Simulation summary

r²SCAN gives Mo2Ni3Si (P63/mmc) a volume of 12.0 A^3/atom.

r2SCAN+rVV10 predicts that Sc$_{3}$AsTe$_{3}$ (I4$_{1}$32) has a volume of 26.5 A^3/atom.

r²SCAN gives Mg2ZnAs2 (P3m1) a volume of 20.0 A^3/atom.

r²SCAN predicts that Th3Pt4 (R-3) has a volume of 22.7 A^3/atom.

r2SCAN+rVV10 predicts that Sr$_{2}$AuSb (Fm$\bar{3}$m) has a volume of 30.1 A^3/atom.

r²SCAN gives Sr$_{2}$MnSi$_{2}$O$_{7}$ melilite a volume of 14.2 A^3/atom. Experiment gives Sr2MnSi2O7 (P-421m) a volume of 14.21 Å³/atom (293 K, diffraction).

r²SCAN predicts that ZnGaAsS (R3m) has a volume of 21.3 A^3/atom.

r²SCAN gives strontium magnesium diphosphate (SrMgP$_{2}$O$_{7}$) (P2$_{1}$/c) a volume of 12.8 A^3/atom. When it is measured, the volume is 12.72 Å³/atom (293 K, diffraction).

r2SCAN+rVV10 predicts that palmierite-type strontium orthovanadate has a volume of 13.8 A^3/atom. In the lab, it shows a volume of 14.10 Å³/atom (diffraction).

r²SCAN predicts that Ti$_{4}$As$_{3}$ (I$\bar{4}$3d) has a volume of 16.1 A^3/atom.

r²SCAN predicts that Fe$_{5}$Ga$_{3}$ (Cmmm) has a volume of 12.7 A^3/atom.

r²SCAN gives Ti6ON5 (C2/m) a volume of 9.6 A^3/atom.

r2SCAN+U gives Ni$_{6}$O$_{7}$ (P$\bar{1}$) a volume of 9.5 A^3/atom.

r2SCAN+rVV10 predicts that rock-salt SnTe (Fm-3m) has a volume of 31.7 A^3/atom. As measured, it has a volume of 31.45 Å³/atom (diffraction).

HSE06 predicts that Sr$_{3}$Sc$_{4}$O$_{9}$ (R3) has a volume of 13.7 A^3/atom.

HSE06 predicts that In2GeTe (I-42d) has a volume of 32.8 A^3/atom.

r²SCAN gives Mn$_{5}$As$_{4}$ (Cmc2$_{1}$) a volume of 17.3 A^3/atom.

r2SCAN+rVV10 predicts that Sc$_{2}$CSb (P6$_{3}$/mmc) has a volume of 17.9 A^3/atom.

r²SCAN predicts that ZrMn$_{6}$Ge$_{6}$ (P6/mmm) has a volume of 14.1 A^3/atom. Measurements on it find a volume of 14.27 Å³/atom (diffraction).

r2SCAN+rVV10 gives RbSc$_{2}$F$_{7}$ (Cmmm) a volume of 14.1 A^3/atom.

HSE06 gives Sr$_{3}$AlAs$_{3}$ (Cmce) a volume of 28.8 A^3/atom. Experiment gives Sr3AlAs3 (Cmce) a volume of 28.48 Å³/atom (200 K, diffraction).

r²SCAN predicts that ScTi$_{5}$N$_{6}$ (C2/m) has a volume of 9.7 A^3/atom.

r²SCAN predicts that K2Zr(BO3)2 (R-3m) has a volume of 12.8 A^3/atom. When it is measured, the volume is 12.83 Å³/atom (diffraction).

r2SCANh predicts that CuAlGeTe$_{4}$ (I$\bar{4}$) has a volume of 29.6 A^3/atom.

r²SCAN gives TiMo$_{3}$Mn$_{2}$B$_{4}$ (Amm2) a volume of 10.7 A^3/atom.

r2SCAN+U predicts that Ca$_{2}$Pb$_{2}$CuFeO$_{6}$ (Pnc2) has a volume of 14.6 A^3/atom.

r²SCAN predicts that aluminium (Al) (Fm$\bar{3}$m) has a volume of 15.8 A^3/atom. Measurements on it find a volume of 16.41 Å³/atom (diffraction).

HSE06 predicts that Mg$_{2}$ZnWO$_{6}$ (R3) has a volume of 10.7 A^3/atom.

r2SCAN+rVV10 predicts that Ag$_{3}$AsSe$_{4}$ (Pmn2$_{1}$) has a volume of 24.6 A^3/atom.

r2SCAN+rVV10 gives Ca$_{2}$LaSnSi (Cmcm) (spin polarisation off) a volume of 28.1 A^3/atom.

r²SCAN predicts that Sc$_{5}$GeS$_{4}$ (I4/m) has a volume of 18.4 A^3/atom.

r²SCAN gives MgMo$_{3}$S$_{4}$ (P1) a volume of 18.1 A^3/atom.